Simulation summary

| Compound | Symmetry | System | Functional | Remark | Result | observed |
|---|---|---|---|---|---|---|
| Cs₃CuSiTe₄ | Cm | - | r2SCAN | - | bulk modulus B0 13 GPa | - |
| Y₃MgN | Pm-3m | - | r2SCAN | - | plasma frequency anisotropy ωp,mid/ωp,max along the principal axes 1; fraction of incident solar radiation absorbed by a flat surface 55 %; luminous transmittance in daylight (200 nm film) 0.00 %; −ε1/ε2 at 555 nm 0.00; 555 nm reflectivity 47 %; polarised reflectance contrast ΔR at 555 nm 0 points | - |
| Mg₇NiO₈ | R-3m | - | r²SCAN+U | - | bulk modulus B0 172 GPa | - |
| WMoS₈ | P1 | carriers: holes | HSE06 with spin-orbit coupling where it matters, at 300 K | - | hole density-of-states effective mass (HSE06) 0.68 m_0 | - |
| (121)-oriented CaYZn₄ surface | Immm | - | r2SCAN | - | E_surf 0.94 J/m^2 | - |
| LiMgAlO₃ | Imm2 | temperature: 300, grain: 20 | HSE06 | - | κph at 300 K along the most thermally conductive direction, from the BTE at the HSE06 level 28.20 W/(m·K); directionally averaged lattice thermal conductivity κL of the isotopically pure crystal at 300 K from the HSE06 phonon BTE 22.70 W/(m·K); proportion of heat-carrying phonon scattering due to 4-phonon interactions at 300 K (Peierls-Boltzmann equation, HSE06 hybrid functional) 9.0 %; thermal-conductivity-weighted median phonon mean free path at 300 K from HSE06 BTE calculations 44.8 nm; lattice thermal conductivity along the a axis at 300 K from the Boltzmann transport equation with HSE06 28.20 W/(m·K); BTE-calculated LTC along the b axis at 300 K using HSE06 22.73 W/(m·K) | - |
| (331)-oriented Ba₆Sn₂NH surface | Fm-3m | - | r2SCAN | perhaps lowered by a distortion | E_surf 0.60 J/m^2 | - |
| Co₄Be₁₇Al₃ | I-42m | spin-orbit: if heavy | phonons alone in r²SCAN, at 300 K | - | electron-phonon resistivity ρe-ph at T = 300 K 20.71 μΩ-cm; conduction-electron mean free path at 300 K calculated with r2SCAN plus any correction for spin-orbit interaction 13.4 nm | - |
| (111)-oriented Li₃AuCdAlAs₃ surface | C222₁ | - | r2SCAN | - | E_surf 0.54 J/m^2 | - |
| Zr₄Al₅C₇ | P6₃/mmc | - | r²SCAN+rVV10 | - | ΔHf -0.62 eV atom⁻¹ | - |
| Ag2ZnSnS4 | Pc | - | HSE06 | - | calculated direct band gap 1.76 eV | - |
| CsAgSnTe₃ | C2/c | - | r²SCAN+rVV10 | - | magnetic moment 0.00 Bohr magnetons per atom | - |
| MgWO₄ | C2/m | - | r²SCANh | - | calculated band gap 5.03 eV | MgWO4 (wolframite, monoclinic, P2/c): band gap = 4.06 eV |
| Cs₂AgNbTe₄ | Fddd | - | r2SCAN | - | shear modulus of elasticity 6 GPa; Young's modulus 15 GPa | - |
| Y₃InS₂ | P6₃/mmc | - | r2SCAN | - | V/N 23.9 Å3/atom | - |
| BeSi₂C₂ | R3m | - | r2SCAN | - | density 2.55 g/cm³; ΔE vs. competing phases 343 meV atom⁻¹; atomization energy per atom 5.60 eV atom⁻¹ | - |